Simulation summary

formula, symmetry, case, method, remark, result, expt.
ordered Ga0.5Al0.5P0.75As0.25, Pm, +1.2% biaxial strain in the (100) plane, PET-OMAD-S (machine-learned potential), -, "energy relative to the unstrained structure 3.149 meV per atom; average in-plane normal stress (+ tensile, − compressive) 1.970 GPa", -
strontium niobium sulfide Sr3Nb2S7, C2/m, -, DFT (PBEsol), -, V/N 23.0 Å3/atom, -
W4STe7, -, sheet, DFT (PBEsol), -, mean density of states in a window of roughly ±0.2 eV centred on EF 0.231 states/eV per atom, -
InGa5AsSb5, Pmm2, -, PET-OMat-S (machine-learned potential), -, V/N 30.0 Å3/atom, -
Cd2SbBr, P3m1, -, PBE+D3(BJ), -, unit cell dimension a 4.826 Å; unit-cell parameter c 17.93 Å; density 5.872 g cm⁻³; mean nearest-neighbor separation 2.840 Å; shortest Br–neighbor distance in the first coordination shell 2.798 Å; largest Br–ligand distance in the first coordination shell 3.063 Å, -
SiO2, Pna21, +1.2% uniaxial strain along [010], DFT (PBEsol), -, theoretical Eg^dir 5.669 eV, "unstrained SiO2 (P42/mnm): optical gap = 8.75 eV (single crystal, 290 K, optical absorption threshold)"
Li2NiH4, I4/mmm, on the lattice of Li2PdH4, MACE-MPA-0+D3(BJ) (machine-learned potential), -, G_Hill 11.52 GPa; Young's modulus E in the Hill approximation 29.08 GPa; elastic modulus C11 80.43 GPa; elastic modulus C12 -12.69 GPa; elastic modulus C13 -1.28 GPa; elastic modulus C33 54.58 GPa, -
PtNi3Ge2Si2, Pm, -, MACE-MPA-0 (machine-learned potential), without LO-TO splitting, highest-frequency Γ mode without LO–TO splitting 365 cm^-1, -
Ti2NbVN4, C2/m, "+1.6% biaxial strain in the (100) plane, other dimensions held", DFT (r2SCAN), -, "mean density of states in a window of roughly ±0.2 eV centred on EF 0.453 states/eV per atom; energy relative to the unstrained structure 9.649 meV per atom; average in-plane normal stress (+ tensile, − compressive) 10.08 GPa", -
MgCdHF3, Cmcm, +1% biaxial strain in the (001) plane, DFT (PBEsol), -, "energy relative to the unstrained structure 0.770 meV per atom; average in-plane normal stress (+ tensile, − compressive) 1.034 GPa", -
KLi6BiO6, R-3m, +0.5% uniaxial strain along [1-100], DFT (PBE), -, εs 10.8, -
Ti2Fe4GeC, R-3m, -, DFT (PBEsol), -, V/N 10.6 Å3/atom, -
zinc-blende NiN, -, -, DFT (PBE), -, mean density of states in a window of roughly ±0.2 eV centred on EF 0.925 states/eV per atom; mean Fermi speed 4.755 10⁵ m/s; ħω_p (directional average) 7.872 eV; directionally averaged resistivity–mean free path product 4.223 10⁻¹⁶ Ω m², -
GaB2N2P, Cm, -, mBJ, -, theoretical electronic band gap 2.36 eV, -
hafnium tin selenide HfSn3Se8, P-4m2, at 4 GPa, PBE+D3(BJ), -, unit cell dimension a 4.442 Å; unit-cell parameter c 14.69 Å; density 6.682 g cm⁻³; mean nearest-neighbor separation 2.609 Å; shortest Se–neighbor distance in the first coordination shell 2.554 Å; largest Se–ligand distance in the first coordination shell 2.644 Å, -
InGaAl4As6, C222, -1.2% biaxial strain in the (001) plane, DFT (r2SCAN), -, "hole conductivity effective mass (directional harmonic mean) 0.237 m₀; energy relative to the unstrained structure 2.495 meV per atom; average in-plane normal stress (+ tensile, − compressive) -1.406 GPa", -
calcium rhodium oxide CaRh2O4, Fd-3m, +3% shear strain between [001] and [110], DFT (PBE), doubtful, CBM effective mass 1.40 m₀, -
hafnium tin oxide HfSnO4, P-4m2, at 3 GPa, DFT (r2SCAN), -, hole conductivity effective mass (directional harmonic mean) 1.645 m₀, -
magnesium zinc oxide Mg2ZnO3, P-3m1, +1% biaxial strain in the (11-20) plane, DFT (PBEsol), -, strain perpendicular to the (11-20) plane -0.564 %, -
wurtzite ZnO, P63mc, -, DFT (PBE), doubtful, εs 11.1, static permittivity = 8.75
pyrite-type MgTe2, -, -1.5% biaxial strain in the (111) plane, DFT (LDA), -, CBM effective mass 0.38 m₀, -
LiHO, Pmc21, -, DFT (PBE), -, V/N 7.9 Å3/atom, LiHO (P4/nmm): volume = 9.08 Å³/atom (diffraction)
Na2MgGeO4, Pmm2, -, DFT (PBEsol), -, V/N 10.4 Å3/atom, -
ordered Cd0.75Zn0.25S, Cm, -2.4% uniaxial strain along [100], DFT (r2SCAN), -, CBM effective mass 0.17 m₀, -
intermetallic ZrPd4AuZn2, R-3m, at 10 GPa, SevenNet-l3i5 (machine-learned potential), -, V/N 15.3 Å3/atom, -
barium iron zirconium oxide BaFe2ZrO6, P4/mmm, -, PW91, -, mean density of states in a window of roughly ±0.2 eV centred on EF 0.501 states/eV per atom; near-EF spin polarization -61.73 %, -
hafnium zirconium platinum phosphide HfZrPtP, P21/m, -, MACE-MPA-0 (machine-learned potential), without LO-TO splitting, highest-frequency Γ mode without LO–TO splitting 282 cm^-1, -
Ta4CBr, P4mm, -, MACE-MPA-0 (machine-learned potential), -, compression modulus 117 GPa, -
cubic K2SiF6, Fm-3m, "+3% uniaxial strain along [111], other dimensions held", HSEsol, -, theoretical electronic band gap 9.59 eV, "unstrained K2SiF6 (Fm-3m): optical gap = 9.6 eV (powder, 7.3 K, exciton peak in synchrotron VUV luminescence excitation spectrum)"
ordered AuGaSe1.5Te0.5, P3m1, -, PBE+D3(BJ), -, mean density of states in a window of roughly ±0.2 eV centred on EF 0.651 states/eV per atom, -
LaCuSTe, P21/c, -1.5% biaxial strain in the (010) plane, HSEsol, -, theoretical electronic band gap 0.99 eV, -
titanium nitride TiN, -, at 6 GPa, MEAM (force field), -, V/N 9.4 Å3/atom, TiN (Fm-3m) at ambient pressure: volume = 9.51 Å³/atom (diffraction)